DFT results

* CsAgCdSe₂ (space group I4̄m2): DD-PBE0 theoretical band gap 1.7 eV
* B2 MgLi (space group Pm3̄m): HSE theoretical band gap 0.0 eV
* NbMoSe₄ (space group R3m), superlattice, 2/2 stacking: rev-vdW-DF2 theoretical band gap 0.0 eV
* ordered Cd₀.₅Hg₀.₅Te (space group P4/nmm), superlattice, 2/2 stacking: GGA-PBEsol theoretical band gap 0.0 eV
* Pd3S (space group Cmcm): HSE theoretical band gap 0.0 eV
* delafossite CuGaO2 (space group R-3m): LMBJ theoretical band gap 1.4 eV [experiment: band gap = 2.55 eV (powder, optical absorption)]
* ZrNbCN (space group Pmma): HSE03+SOC theoretical band gap 0.0 eV
* HfFeIr2Co2AlGa (space group P-4m2), 1 + 1 superlattice: HSE theoretical band gap 0.0 eV
* RhAuCd₂In₂ (space group P4mm), superlattice, 1/1 stacking: GGA-PBEsol theoretical band gap 0.0 eV
* BiTaO4 (space group I41/amd): vdW-DF3-opt1 theoretical band gap 2.8 eV [experiment: BiTaO4 (phase not stated): band gap = 2.7 eV]
* Pd₄Ag₂AlGa (space group Pmmm), superlattice, 2/2 stacking: r²SCAN theoretical band gap 0.0 eV
* Y₂Co₃RuSi₂Ge₂ (space group Pm), superlattice, 2/2 stacking: GGA-PBEsol theoretical band gap 0.0 eV
* BaPtGaGe₂ (space group I4mm): HSE theoretical band gap 0.0 eV
* CeAuSi (space group P63mc): r²SCAN theoretical band gap 0.0 eV
* MoAl₅ (space group P6₃22): HSE theoretical band gap 0.0 eV
* AgAu (space group Pm3̄m), superlattice, 1/1 stacking: SG4 theoretical band gap 0.0 eV